First-principles data

When Pt (Fm-3m) is measured, the volume is 15.08 Å³/atom (diffraction). AM05 predicts that platinum has a mean atomic volume of 14.9 Å3/atom.

GGA-PBE predicts that monoclinic AlGaIn2N4 (Cm) has a mean atomic volume of 13.5 Å3/atom.

When SiO2 (P41212) is measured, the volume is 14.11 Å³/atom (10 K, diffraction). Tersoff (force field) predicts that α-cristobalite silica has a mean atomic volume of 15.3 Å3/atom.

GGA-PBEsol predicts that cubic MgMo (Pm-3m) has a mean atomic volume of 16.5 Å3/atom.

PET-OMAD-S (machine-learned potential) gives tetragonal SnHfO4 (P4/nbm) a mean atomic volume of 11.1 Å3/atom.

vdW-DF2 predicts that Sr2HfTiO6 (I4/m) (-0.5% biaxial strain in the (001) plane) has a mean atomic volume of 13.5 Å3/atom.

GGA-PBE gives trigonal AlGa2Sb3 (P3m1) a mean atomic volume of 30.0 Å3/atom.

In experiments on HfGeO4 (I41/a), the volume is 10.34 Å³/atom (diffraction). SCAN gives HfGeO4 (P-4m2) a mean atomic volume of 10.4 Å3/atom.

PET-MAD-S 1.6+D3(BJ) (machine-learned potential) gives tetragonal Li4AsH (I4_1/a) a mean atomic volume of 14.6 Å3/atom.

Experiment gives unstrained CrVO4 (Cmcm) a volume of 11.38 Å³/atom (diffraction). SevenNet-l3i5 (machine-learned potential) predicts that orthorhombic chromium vanadate (Cmmm) (uniaxial [001] strain of -3%) has a mean atomic volume of 10.1 Å3/atom.

r2SCAN+rVV10 gives monoclinic PbSbS2Br (C2/m) (uniaxial [100] strain of +1%) a mean atomic volume of 28.3 Å3/atom.

SevenNet-0 (machine-learned potential) gives rhombohedral PbBaF2Br2 (R-3m) a mean atomic volume of 29.4 Å3/atom.